Crystal	Space group	Functional	Result	measured
Au₂ZrGa(1 1 1)	Fm3̄m	r²SCAN	E_vac − E_F 4.87 eV	-
PaOs₃B	Pm3̄m	r²SCAN	volume per atom 14.9 Å^3/atom	-
GdMnSi	P4/nmm	r²SCAN	calculated E_gap 0.00 eV	-
demicheleite-(Br) (BiSBr)	-	r2SCAN+rVV10	formation energy from the elements -0.66 eV atom⁻¹	formation enthalpy = -168.2 kJ/mol (powder, 298 K, decomposition pressure measurements)
GaAs, doped with 10^18.3 cm⁻³ Mg, grown at 800 °C with anion share 0.94	-	HSE (33% exact exchange) defect and phase energies in mass action	log₁₀ of the solute saturation concentration in cm⁻³ 18.55; chemical potential excess over saturation -0.106 eV	-
Ac2PbTe	R-3m	r²SCAN	calculated density 8.14 g/cm3; decomposition energy (negative if stable) -15 meV/atom; atomisation energy per atom 4.38 eV atom⁻¹; total density of states (TDOS) at E_F 0.10 per eV per atom	-
BaAgBi	P63/mmc	r²SCAN	magnetic moment per atom 0.00 μ_B/atom	-
Rb6Ba3P4S16	P-42m	r2SCAN+rVV10	formation energy from the elements -1.31 eV atom⁻¹	-